DFT results

## In3Ga3Al2P8 (P3m1)
PET-OMat-S (machine-learned potential) results
C44: 33.39 GPa

## NiCuSn2 (P3m1)
MACE-MPA-0 (machine-learned potential) results
C44: 47.12 GPa
Poisson's ratio (Hill): 0.323
vL (polycrystal): 4.048 km/s
aggregate shear-wave velocity VS: 2.071 km/s
elastic Debye temperature θD: 261.6 K

## Bi3TeSe2 (P-3m1)
PET-OMat-S+D3(BJ) (machine-learned potential) results
C44: 27.11 GPa

## NbRu4MoC6 (P-6m2)
PET-OMat-S (machine-learned potential) results
C44: 97.67 GPa

## TiMoAlC (P-6m2)
PET-OMAD-S (machine-learned potential) results
C44: 126.7 GPa
Poisson's ratio (Hill): 0.221
vL (polycrystal): 7.237 km/s
aggregate shear-wave velocity VS: 4.330 km/s
elastic Debye temperature θD: 604.1 K

## PbSnS2 (P4/mmm)
DFT (LDA) results
remark: doubtful
C44: 22.42 GPa
Poisson's ratio (Hill): 0.259
vL (polycrystal): 4.106 km/s
aggregate shear-wave velocity VS: 2.341 km/s
elastic Debye temperature θD: 269.2 K

## PbMg4S5 (I4/mmm)
PET-MAD-S 1.6 (machine-learned potential) results
C44: 40.49 GPa
Poisson's ratio (Hill): 0.248
vL (polycrystal): 5.793 km/s
aggregate shear-wave velocity VS: 3.355 km/s
elastic Debye temperature θD: 409.2 K

## HgTe (I-4m2)
DFT-PBEsol results
remark: doubtful
C44: 19.04 GPa
Poisson's ratio (Hill): 0.362
vL (polycrystal): 2.741 km/s
aggregate shear-wave velocity VS: 1.276 km/s
elastic Debye temperature θD: 131.3 K
lab value: HgTe (F-43m): Poisson's ratio 0.35 (290 K, Hill average from single-crystal stiffnesses), longitudinal speed of sound 2.76 km/s (298 K), Debye temperature 147 K

## SnGe (P6_3mc)
PET-OMAD-S (machine-learned potential) results
C44: 22.19 GPa
Poisson's ratio (Hill): 0.281
Vickers hardness HV from an empirical formula: 3.690 GPa
vL (polycrystal): 3.791 km/s
aggregate shear-wave velocity VS: 2.094 km/s
elastic Debye temperature θD: 227.4 K

## HfV2O6 (P-3m1)
MACE-MPA-0 (machine-learned potential) results
C44: 132.9 GPa
Poisson's ratio (Hill): 0.356
vL (polycrystal): 7.015 km/s
aggregate shear-wave velocity VS: 3.317 km/s
elastic Debye temperature θD: 518.3 K

## Nb5MoC3B3 (P3m1)
PET-MAD-S 1.6 (machine-learned potential) results
C44: 130.5 GPa
Poisson's ratio (Hill): 0.354
vL (polycrystal): 7.601 km/s
aggregate shear-wave velocity VS: 3.609 km/s
elastic Debye temperature θD: 533.3 K

## CuAlSSe (R3m)
DFT-PBE results
C44: 15.00 GPa

## RuFe3Si4 (R3)
PET-OMat-S (machine-learned potential) results
C44: 111.6 GPa

## Os4GeSi3 (R3)
PET-OMat-S (machine-learned potential) results
C44: 60.96 GPa

## NbAs (I41md), on the lattice of NbP
MACE-MPA-0 (machine-learned potential) results
C44: 116.3 GPa
Poisson's ratio (Hill): 0.332
vL (polycrystal): 7.608 km/s
aggregate shear-wave velocity VS: 3.815 km/s
elastic Debye temperature θD: 510.4 K
lab value: unstrained NbAs (Weyl semimetal phase, I41md): Debye temperature 450 K (single crystal, calorimetric, thermal relaxation calorimetry)

## β-In2Se3 (R-3m)
PBE+D3(BJ) results
C44: 15.44 GPa